Calculated properties

Calculations on SrAl2SnO6 (R3) with DFT (PBE) yield a calculated lowest direct bandgap of 2.206 eV. With DFT (PBEsol), we obtain for Pb<sub>4</sub>SeS<sub>3</sub> (#221) (remark: doubtful: the gap is so narrow that the bands may be crossed or inverted) a calculated lowest direct bandgap of 0.054 eV. Calculations on MgCdTe2 (P-4m2) (-1.2% uniaxial strain along [001]) with DFT (PBEsol) yield a calculated lowest direct bandgap of 1.432 eV. Calculations on a sheet of Ge<sub>4</sub>NH<sub>4</sub>Br with revPBE yield a calculated lowest direct bandgap of 1.412 eV. In the lab, unstrained TiO2 (anatase, I41/amd) shows a smallest direct gap of 3.5 eV. With revPBE, we obtain for anatase TiO<sub>2</sub> (#141) (-2% axial strain in the [001] direction) a calculated lowest direct bandgap of 2.352 eV. Calculations on Ba<sub>2</sub>SrZr<sub>2</sub>SnO<sub>9</sub> (#156) with PBE0@PBE yield a calculated lowest direct bandgap of 6.725 eV. Calculations on BiFe<sub>2</sub>AlO<sub>6</sub> (#146) with DFT (PBE) yield a calculated lowest direct bandgap of 0.669 eV. Experimentally, SnO2 (rutile, P42/mnm) has a band gap of 3.8 eV (powder, UV-vis-NIR diffuse reflectance). With HSE06@PBE, we obtain for SnO<sub>2</sub> (#33) a calculated lowest direct bandgap of 3.700 eV. With DFT (PBE), we obtain for layered perovskite LiLaTiO<sub>4</sub> ((001)-plane biaxial strain: -2.25%) a calculated lowest direct bandgap of 2.504 eV. With revPBE, we obtain for Mg<sub>3</sub>PAs (#67) (+2.4% axial strain in the [001] direction) a calculated lowest direct bandgap of 0.648 eV. With DFT (PBEsol), we obtain for Mg<sub>3</sub>ZnO<sub>4</sub> (#156) ((11-20)-plane biaxial strain: -1.5%) a calculated lowest direct bandgap of 2.139 eV. Calculations on ScZnInO4 (R3m) with r2SCANh yield a calculated lowest direct bandgap of 3.203 eV.